DFT results

crystal	space group	case	functional	remark	result	measured
Mo2Zn3B2	Cmmm	-	r2SCAN+rVV10	-	magnetization M 0.0 μB/atom	-
Al$_{4}$HoPr	P6/mmm	-	BEEF-vdW	4f levels left out	computed energy band gap 0.0 eV	-
WS$_{2}$:Nb ([Nb] = 10^20.56 cm⁻³, growth temperature 1050 °C, anion share 0.8)	-	-	VASP (PBEsol with hybrid band edges)	an upper limit	log10 of the compensating charge density in cm⁻³ 12	-
electron-doped CN/Ge$_{1}$Si$_{1}$Ge$_{1}$Si$_{1}$/F (ε = −3%, n = 8.3×10¹² cm⁻²)	-	-	Quantum ESPRESSO (PBE, charged gate)	-	band gap change due to the Stark effect -22 meV; applied gate voltage -2.75 V; SiO₂-equivalent thickness of the total gate capacitance 1.78 nm	-
BeCl$_{12}$Zr$_{6}$	R$\bar{3}$	-	r2SCAN+rVV10	-	magnetization M 0.0 μB/atom	-
Ca$_{3}$Na$_{2}$Pb$_{3}$Pd$_{8}$	Pm$\bar{3}$m	-	r2SCAN+rVV10	-	magnetization M 0.0 μB/atom	-
CrO$_{5}$Ti(001) slab	P4/n	without spin polarization	r2SCAN+rVV10	-	surface energy γ 0.6 J m-2	-
AsILa$_{4}$O$_{4}$	Cmmm	-	r2SCAN+rVV10	-	atomic volume 22 Å³/atom	-
CuHgNb2S4	R3m	-	r2SCAN	-	ΔH$_{f}$ -1.0 eV atom⁻¹	-
MoS$_{2}$:P ([P] = 10^17.85 cm⁻³, growth temperature 635 °C, anion share 0.65)	-	-	VASP (PBEsol with hybrid band edges)	in holes, at the solubility limit	log10 of the maximum achievable doping in cm⁻³ 15.82	-
B$_{2}$CRh$_{2}$Y	I4/mmm	-	r2SCAN	-	atomic volume 12 Å³/atom	-
Sc2S3-type lutetium(III) selenide	-	-	r2SCAN+rVV10	-	magnetization M 0.0 μB/atom	-
AlCaGeH(11$\bar{2}$0) slab	P3m1	-	r2SCAN+rVV10	-	surface energy γ 1.1 J m-2	-
gamma-lithium metaborate	-	-	r2SCAN+rVV10	-	atomic volume 7 Å³/atom	LiBO2 (P21/c): volume 9.26 Å³/atom (diffraction)
F|Si4|H at −1% strain with 15×10¹² electrons per cm²	-	-	VASP (PBE, rigid bands)	-	band gap change due to the Stark effect 32 meV	-
+0.315%-strained Si with B concentration 2×10¹³ cm⁻³	-	-	VASP (PBEsol)	the next with an even envelope	separation from the next energy level 21.2 meV	-
Ag$_{2}$GeK$_{2}$S$_{4}$	Fddd	-	PET-MAD corrected by r2SCAN, by classical dynamics	an upper limit	log₁₀ D*_Ag (600 K, perfect crystal, value or upper limit) -8.29 log₁₀ of cm²/s; log₁₀ of the MD-simulated 600 K Ag ionic conductivity σ (defect-free lattice, DFT-corrected machine-learning potential, may be an upper limit) -3.87 S/cm	-
delafossite YCuO2	R-3m	-	r2SCAN	-	computed energy band gap 2.9 eV	YCuO2 (phase not stated): optical gap 3.5 eV
SiO$_{2}$ zeolite TON with 3 bridging CH$_{2}$ groups	-	-	our DFT code (PBE-D3)	-	DC dielectric constant 3.75; H$_{2}$O binding energy (BE) 47.2 kJ/mol; density ρ 1.92 g cm⁻³	-
surface of HO–Si(O)(O)–Si–CCH dimers at a strain of −1%	-	-	PBE	-	strain and steric energy 0.58 eV per dimer; ionization energy 4.15 eV	-
BiO$_{6}$Sr$_{2}$Ta	R3	-	r2SCAN	-	computed lowest direct bandgap 3.30 eV	-
10 µm thick 3C-SiC layer doped at 3.5 × 10¹⁵ cm⁻³	-	-	Quantum ESPRESSO (PBE)	an upper limit	log₁₀ tunnelling current density at breakdown -20 A/cm²	-
ordered Mg$_{0.75}$Zn$_{0.25}$Te	P$\bar{4}$3m	-	BEEF-vdW	-	ΔH$_{f}$ -0.7 eV atom⁻¹	-
BeCu$_{2}$Mn	P4/mmm	-	r2SCAN	-	ΔH$_{f}$ -0.1 eV atom⁻¹	-
thorium nitride fluoride(0001) slab	R$\bar{3}$m	-	HSE06, with the vacuum from r2SCAN	-	HSE06 ionization potential 4.73 eV; depth of the HSE06 conduction band minimum below the vacuum level 1.46 eV	-
Al$_{2}$Se$_{2}$Te	Cmc2$_{1}$	-	r2SCAN+rVV10	-	atomic volume 27 Å³/atom	-
NV defect in diamond (charge state −1, back Si, 3% C-13, 6% Si-29) with strain components (+1.2, +1.2, 0) in percent	-	-	our DFT code (PBE, 216 sites) and PyCCE	-	¹³C Fermi contact term at C1 121 MHz; nuclear-spin quantum memories per color center 1.08; effective transverse relaxation time T$_{2}$* 0.471 µs; Hahn-echo decay time 0.340 ms	-
K2S	Fm-3m	-	r2SCAN	-	shear modulus μ 10 GPa; Young's modulus E 25 GPa	-
Ba2PdAg	Fm-3m	(331) surface	r2SCAN+rVV10	-	surface energy γ 0.7 J m-2	-
YGaCl	P-3m1	-	vdW-DF3-opt2	-	atomic volume 24 Å³/atom	-
CdCuI$_{3}$	P3m1	-	optB86b-vdW	-	density ρ 5.79 g cm⁻³	-
RaAuBi	P63/mmc	-	r2SCAN+rVV10	-	density ρ 10.22 g cm⁻³; signed distance to the hull of all other phases (positive above) 8 meV/atom; cohesive energy (E$_{coh}$) 3.51 eV atom⁻¹; N(E$_{F}$) 0.04 per eV per atom	-